| Crystal | Symmetry | Method | Remark | Result | experiment |
|---|---|---|---|---|---|
| Ti2SnC MAX phase | - | r²SCANh | - | mean atomic volume 15 Å³ per atom | - |
| Ge | - | r²SCAN+rVV10 | without LO-TO splitting | highest-frequency Γ mode without LO–TO splitting 299 cm-1 | highest zone-centre phonon = 300.7 cm⁻¹ (diamond, single crystal, 298 K, Raman scattering) |
| orthorhombic BiMg2VO6 | Pnma, orthorhombic | r²SCAN0 | - | computed bandgap energy 5.7 eV | - |
| gupeiite (Fe3Si) | - | AM05 | - | mean atomic volume 11 Å³ per atom | volume = 11.24 Å³/atom (diffraction) |
| tetragonal BaNd2ZnO5 | I4/mcm, tetragonal | HSEsol | of the electrons alone, at long wavelengths | index of refraction (n) 2.05; birefringence Δn 0.0181 | - |
| NaCl | - | HSEsol | - | mean atomic volume 22 Å³ per atom | volume = 22.42 Å³/atom (295 K, diffraction) |
| trigonal TiBr2 | P-3m1, trigonal | HSE06 | - | μ_spin(Ti) 1.60 Bohr magnetons | - |
| rhombohedral YFe3 | R-3m, rhombohedral | vdW-DF3-opt2 | - | a 5.020 Å; c 23.973 Å | a = 5.133, c = 24.6 Å (PuNi3 type) |
| hexagonal TiMn2 | P6_3/mmc, hexagonal | BLYP | - | net magnetic moment μ 0.2 μB per atom | - |
| cubic GdPd3 | Pm-3m, cubic | rev-vdW-DF2 | - | a 4.113 Å | a = 4.08 Å (diffraction) |
| spinel ZnCr2S4 | Fd-3m, cubic | r²SCAN, at 300 K with vibrations | - | mean atomic volume 18 Å³ per atom | volume = 17.72 Å³/atom (diffraction) |
| orthorhombic Ni3V2O8 | Cmce, orthorhombic | AM05 | - | μ_spin(Ni) 1.42 Bohr magnetons | ordered moment = 2.4 μB (single crystal, for Ni, 0.1 K, single-crystal neutron diffraction) |